## Hf<sub>2</sub>Sc<sub>7</sub> in P-31m, No. 162
hybrid DFT (HSE06) results
N(E) within ~0.4 eV of E<sub>F</sub>: 1.121 states/eV per atom
Hill shear modulus: 26.94 GPa
E<sub>Hill</sub>: 70.84 GPa
stiffness matrix element C11: 120.0 GPa
stiffness matrix element C12: 46.42 GPa
stiffness matrix element C13: 22.03 GPa

## CrB-type YSi
r2SCAN+SOC results
N(E) within ~0.4 eV of E<sub>F</sub>: 0.490 states/eV per atom

## CuCaO<sub>2</sub> in P4/mmm, No. 123, neutral oxygen self-interstitial (O<sub>i</sub>), simulation box of 32 atoms
r2SCAN+D4 results
N(E) within ~0.4 eV of E<sub>F</sub>: 0.193 states/eV per atom

## SnAuCu in I4/mmm, No. 139, palladium on the copper site (Pd<sub>Cu</sub>), 1/10 substitution
HISS results
N(E) within ~0.4 eV of E<sub>F</sub>: 0.239 states/eV per atom

## NiAs-type CoSb, (11-20) facet, d<sub>slab</sub> = 3.8 Å
hybrid DFT (HSE06) results
N(E) within ~0.4 eV of E<sub>F</sub>: 0.410 states/eV per atom
spin polarization near the Fermi level: 40.82 %
largest local magnetic moment (spin contribution): 1.865 μ_B

## InCuPt<sub>2</sub> in I4/mmm, No. 139, neutral indium vacancy defect (Vac<sub>In</sub>), simulation box of 32 atoms
DFT (r2SCAN) results
N(E) within ~0.4 eV of E<sub>F</sub>: 0.324 states/eV per atom

## Mo<sub>3</sub>TiTe<sub>8</sub> in P-6m2, No. 187, neutral tellurium vacancy defect (Vac<sub>Te</sub>) (site 1 of 4), simulation box of 36 atoms
mBEEF results
N(E) within ~0.4 eV of E<sub>F</sub>: 0.322 states/eV per atom

## VTaN in P3m1, No. 156, niobium on the tantalum site (Nb<sub>Ta</sub>), 1/9 substitution
r2SCAN+SOC results
N(E) within ~0.4 eV of E<sub>F</sub>: 0.524 states/eV per atom

## Pd<sub>3</sub>Mn<sub>2</sub> in I4/mmm, No. 139
OFR2 results
remark: not the ground state
N(E) within ~0.4 eV of E<sub>F</sub>: 0.471 states/eV per atom
spin polarization near the Fermi level: -22.10 %
largest local magnetic moment (spin contribution): 4.013 μ_B
lab value: Pd3Mn2 (phase not stated): ordered moment 4.1 μB (for Mn, neutron diffraction)

## Ga<sub>3</sub>V<sub>4</sub>Si<sub>5</sub> in P1, No. 1
WC results
N(E) within ~0.4 eV of E<sub>F</sub>: 0.516 states/eV per atom

## ZrNi4P2 in P42/mnm
DFT (LDA) results
remark: doubtful: the average over energy may be far from the value at the Fermi level itself, and can even change the other way
N(E) within ~0.4 eV of E<sub>F</sub>: 0.707 states/eV per atom

## Zr3InC in Pm-3m, neutral In vacancy, 40-atom cell
hybrid DFT (HSE06) results
N(E) within ~0.4 eV of E<sub>F</sub>: 0.433 states/eV per atom

## Co<sub>5</sub>Fe<sub>3</sub> in R-3m, No. 166, gallium on the cobalt site (Ga<sub>Co</sub>) (next to 8 Co), 1/20 substitution
BEEF-vdW results
N(E) within ~0.4 eV of E<sub>F</sub>: 0.902 states/eV per atom
spin polarization near the Fermi level: -66.27 %
largest local magnetic moment (spin contribution): 2.792 μ_B

## TaSnTiSe<sub>6</sub> in P3m1, No. 156, indium on the tin site (In<sub>Sn</sub>), 1/4 substitution
DFT (r2SCAN) results
N(E) within ~0.4 eV of E<sub>F</sub>: 0.370 states/eV per atom

## Ti2BN in Cmcm, neutral B-on-N antisite, 32-atom cell
DFT-PBEsol results
N(E) within ~0.4 eV of E<sub>F</sub>: 0.343 states/eV per atom

## TiVAl2 in P4/mmm, Hf substituting for Ti, 1 in 9
hybrid DFT (HSE06) results
N(E) within ~0.4 eV of E<sub>F</sub>: 0.450 states/eV per atom

## Zn<sub>2</sub>Pt<sub>3</sub>Ti<sub>2</sub> in R-3m, No. 166, aluminum on the zinc site (Al<sub>Zn</sub>), 1/8 substitution
r2SCAN+rVV10+SOC results
N(E) within ~0.4 eV of E<sub>F</sub>: 0.522 states/eV per atom

## SnTa<sub>3</sub> in Pm-3n, No. 223, iridium on the tin site (Ir<sub>Sn</sub>), 1/8 substitution
hybrid DFT (HSE06) results
N(E) within ~0.4 eV of E<sub>F</sub>: 0.731 states/eV per atom

## Ag<sub>4</sub>PdSr in F-43m, No. 216
SOGGA results
N(E) within ~0.4 eV of E<sub>F</sub>: 0.306 states/eV per atom

## MoW<sub>2</sub>SiC<sub>4</sub> in P3m1, No. 156, neutral silicon antisite on the molybdenum site (Si<sub>Mo</sub>), simulation box of 32 atoms
hybrid DFT (HSE06) results
N(E) within ~0.4 eV of E<sub>F</sub>: 0.370 states/eV per atom

## rock-salt CrN
DFT (LDA) results
remark: not the ground state
N(E) within ~0.4 eV of E<sub>F</sub>: 1.044 states/eV per atom
spin polarization near the Fermi level: 30.52 %
largest local magnetic moment (spin contribution): 1.215 μ_B
lab value: ordered moment 2.4 μB (for Cr, in the orthorhombic phase below the Néel point, by neutron diffraction)

## Ga<sub>12</sub>Mn in Im-3, No. 204, copper on the manganese site (Cu<sub>Mn</sub>), 1/4 substitution
r2SCAN+rVV10 results
N(E) within ~0.4 eV of E<sub>F</sub>: 0.358 states/eV per atom
spin polarization near the Fermi level: -12.55 %
largest local magnetic moment (spin contribution): 3.474 μ_B

## PdCu<sub>2</sub>GeSe<sub>4</sub> in I-42m, No. 121, arsenic on the selenium site (As<sub>Se</sub>), 1/16 substitution
hybrid DFT (HSE06) results
remark: doubtful: the cells may differ in a second way, such as a distortion that only some of them made, so their differences needn't come from the stated change
N(E) within ~0.4 eV of E<sub>F</sub>: 0.239 states/eV per atom

## Y2Pt3AuAl4 in P-4m2, neutral Au interstitial, 30-atom cell
hybrid DFT (HSE06) results
N(E) within ~0.4 eV of E<sub>F</sub>: 0.406 states/eV per atom